Simulation summary

formula & symmetry & system & functional & remark & theoretical minimum direct energy gap [eV] & experiment \\
\hline
potassium tetrachloropalladate(II) (K$_2$PdCl$_4$) & P4/mmm & - & SCAN & - & 1.895 & optical gap = 1.83 eV (single crystal, 8 K, optical absorption) \\
Mg$_2$Zn$_2$S$_3$Se & P3m1 & - & DFT (r2SCAN) & - & 2.438 & - \\
MgS$_2$ & R$\bar{3}$m & applied [0001]–[1$\bar{1}$00] shear of +1.5% & GW (G0W0@PBE) & - & 2.487 & - \\
Sr$_2$HfSnO$_6$ & C2/m & P = 4.5 GPa & DFT (PBEsol) & - & 4.125 & - \\
SrHgPBr & Pmm2 & uniaxially strained by +1% along [010] & r2SCAN+D3(BJ) & - & 1.086 & - \\
In$_2$GaAlO$_6$ & P$\bar{6}$m2 & uniaxially strained by +0.8% along [0001] & DFT (LDA) & - & 1.785 & - \\
Ge$_5$SiN$_8$ & I$\bar{4}$ & +1% isotropic strain within the (001) plane & HSE06@PBE & - & 3.721 & - \\
Sr2ZrSnO6 & Amm2 & - & BLYP & doubtful & 2.049 & - \\